Simulation summary

Q: What does optB86b-vdW give for CoPt₂Ni [Cmmm] (remark: not the ground state)?
A: The N(E) within ~0.4 eV of E_F is 1.560 states/eV per atom and the largest atomic spin magnetic moment is 1.767 Bohr magnetons.

Task: estimate the DFT (PBE) result for Ti₂CrCo₃ [P6₃/mmc].
Answer: largest atomic spin magnetic moment 0.000 Bohr magnetons

As measured, unstrained SiO2 (P41212) has a volume of 14.11 Å³/atom (10 K, diffraction).
Task: estimate the DFT (PBEsol) result for low cristobalite (silicon(IV) oxide) ((001) biaxial strain, ε = -0.75%).
Answer: volume 14.7 Å³/atom

When TiO2 (phase not stated) is measured, the band gap is 3.0 eV (bulk).
Task: estimate the HSE06 hybrid DFT result for titanium(IV) oxide [P3₂21].
Answer: theoretical energy band gap 5.04 eV

Task: estimate the DFT (PBEsol) result for Li₂TaNbO₆ [R-3] (-1% uniaxial deformation along [11-20]) (remark: doubtful).
Answer: electron effective mass m* 0.61 m_0

Task: estimate the DFT-LDA result for Ga₄PN₃ [P-43m].
Answer: volume 13.0 Å³/atom

Task: estimate the DFT (PBE) result for dipotassium sodium aluminum hexafluoride [Fm-3m] (+1.5% biaxial strain in (111), no Poisson relaxation).
Answer: total energy per atom referenced to zero strain 1.304 meV atom⁻¹ and average in-plane stress (σ_xx + σ_yy)/2 (tensile > 0) 1.495 GPa

Q: What does DFT (PBEsol) give for Pb₂ZrHfO₆ [P4mm]?
A: The harmonic average of the effective mass of holes over crystal directions is 0.558 m_0.

Task: estimate the DFT (PBE) result for InGaSb₂ [P3m1] ((0001) biaxial strain, ε = -2%).
Answer: relative change in the (0001) interplanar spacing 0.925 %

Task: estimate the DFT (PBE) result for HfMoO₅ [Pm] ((001) biaxial strain, ε = -1.5%) (remark: doubtful: the k-points may have missed a band edge, or a crossing of bands).
Answer: electron effective mass m* 0.67 m_0

Task: estimate the PET-OMat-S+D3(BJ) (machine-learned potential) result for a sheet of Bi4Se3Te3.
Answer: lowest optical phonon frequency at Γ (imaginary shown as negative) 28.87 cm^-1

Q: What does DFT (PBEsol) give for AlB2-type NbB2 [P6/mmm]?
A: The incompressibility is 303 GPa.